Within MACE-MPA-0 (machine-learned potential), Hg3STe2 in #119 is found to have a formation enthalpy of -0.2 eV/atom.
ZnGeN2 in #160 was studied in PET-OMAD-S (machine-learned potential), where its formation enthalpy equals -0.2 eV/atom.
Within optB88-vdW, ScAlN2 in Cm (remark: doubtful: it includes the strain energy of another functional's geometry) is found to have a formation enthalpy of -1.8 eV/atom.
Within GGA-PBE, V3PdCd8 in P4/mmm (remark: not the ground state) is found to have a formation enthalpy of 0.2 eV/atom.
Within r²SCAN, GaLiSe2 in #40 (remark: doubtful: it includes the strain energy of another functional's geometry) is found to have a formation enthalpy of -1.0 eV/atom.
Within PBE+D3(BJ), GaSbSe3 in Pnma is found to have a formation enthalpy of -0.4 eV/atom.
AlLuO3 in #148 was studied in SevenNet-0 (machine-learned potential), where its formation enthalpy equals -3.3 eV/atom.
NbSSe in #187 (P-6m2 ordering, 35% unlike pairs) was studied in PET-OMat-S (machine-learned potential) (remark: doubtful: it includes the strain energy of another functional's geometry), where its formation enthalpy equals -0.9 eV/atom.
Within GGA-PBEsol, PbHgSSe in P4/mmm is found to have a formation enthalpy of -0.3 eV/atom.
Within DFT-LDA, ScAgTl4H8 in #65 is found to have a formation enthalpy of 0.2 eV/atom.
Within revPBE+D3(BJ), SnGe3O8 in P3m1 (remark: doubtful: it includes the strain energy of another functional's geometry) is found to have a formation enthalpy of -1.0 eV/atom.
zinc-blende InP in F-43m was studied in r²SCAN, where its formation enthalpy equals -0.4 eV/atom. In experiments on it, the formation enthalpy is -75 kJ/mol, or -0.39 eV/atom (298 K, thermochemical tables).
Within SevenNet-l3i5 (machine-learned potential), Mo2WC3 in #187 is found to have a formation enthalpy of -0.2 eV/atom.
Within DFT-LDA, SnZnSeTe in R3m is found to have a formation enthalpy of -0.3 eV/atom.
YbMn2Sb2 in P-3m1 was studied in GGA-PBEsol, where its formation enthalpy equals -0.2 eV/atom.
Within GGA-PBE, MnTiBa2O6 in #123 (remark: not the ground state) is found to have a formation enthalpy of -2.6 eV/atom.
Al4Ga2Fe in #63 was studied in GGA-PBE, where its formation enthalpy equals -0.1 eV/atom.
ordered Zr0.75Ti0.25N in #221 was studied in WC (remark: doubtful: it includes the strain energy of another functional's geometry), where its formation enthalpy equals -1.9 eV/atom.
Within GGA-PBE, NiNa2O2 in #71 is found to have a formation enthalpy of -1.2 eV/atom.
Al2LaCaO6 in #225 was studied in r²SCAN (remark: doubtful: it includes the strain energy of another functional's geometry), where its formation enthalpy equals -3.3 eV/atom.
Within GGA-PBEsol, Cd2SeTe in R-3m is found to have a formation enthalpy of -0.3 eV/atom.
Within LAK, ordered Mg0.2Hg0.2Zn0.6S in #160 (remark: doubtful: it includes the strain energy of another functional's geometry) is found to have a formation enthalpy of -1.0 eV/atom.
ordered In0.5Al0.5Te in #166 was studied in SevenNet-l3i5 (machine-learned potential), where its formation enthalpy equals -0.3 eV/atom.
Within GGA-PBE, perovskite VYO3 in #62 (input space group Pnma, No. 62) (remark: doubtful: it includes the strain energy of another functional's geometry) is found to have a formation enthalpy of -3.0 eV/atom.